Calculated properties

| Crystal | Symmetry | experiment | Theory | Energy of formation [eV/atom] |
|---|---|---|---|---|
| tetragonal TaNbS | P4/nmm | - | optB86b-vdW | -0.72 |
| Bi2O3 | Cmc21 | Bi2O3 (P21/c): formation enthalpy = -137.1 kcal/mol (291 K) | r2SCAN+rVV10 | -1.29 |
| cubic Rh2VAl | Fm-3m | - | DFT (PBE) | -0.64 |
| YbGa4 | C2/m | - | DFT (r2SCAN) | -0.43 |
| orthorhombic RhPS | Pmn21 | - | DFT (r2SCAN) | -0.84 |
| brannerite CeTi2O6 | - | formation enthalpy = -2949 kJ/mol (298 K, oxide melt drop solution calorimetry) | r2SCAN+U | -3.45 |
| monoclinic Hg3O2Cl2 | P21/c | - | DFT (r2SCAN) | -0.58 |
| trigonal As2Te | P-3m1 | - | r2SCAN+rVV10 | 0.05 |
| monoclinic BaPbO2 | Cc | - | DFT (r2SCAN) | -2.06 |
| orthorhombic LuCo2P | Cmcm | - | DFT (PBE) | -0.82 |
| trigonal Li4BiSe2I3 | P3m1 | - | r2SCAN+D4 | -1.14 |
| orthorhombic RbLa2CuS6 | Imm2 | - | r2SCAN+rVV10 | -1.58 |
| tetragonal RbAg2As | P4/nmm | - | r2SCAN+rVV10 | -0.27 |
| orthorhombic Al2Se2S | Imm2 | - | r2SCAN+rVV10 | -1.06 |
| YRhP | Pnma | - | DFT (r2SCAN) | -1.35 |
| tetragonal NaMn2FeO4 | I-42m | - | r2SCAN+U | -1.87 |
| KSb2O3I | R3m | - | r2SCAN+rVV10 | -1.48 |
| monoclinic Cu2Hg2S3 | C2 | - | DFT (r2SCAN) | -0.20 |
| monoclinic TlY2F7 | C2/m | - | DFT (PBE) | -3.58 |
| tetragonal LaNi2Si5 | P4mm | - | DFT (r2SCAN) | -0.49 |
| cubic Ca3AsCl3 | Pm-3m | - | DFT (r2SCAN) | -2.32 |
| hexagonal LuTa3B8 | P6/mmm | - | DFT (r2SCAN) | -0.78 |
| monoclinic Cr2SbO6 | C2/m | - | r2SCAN+U | -2.02 |
| orthorhombic LiCuS | Cmcm | - | DFT (r2SCAN) | -0.81 |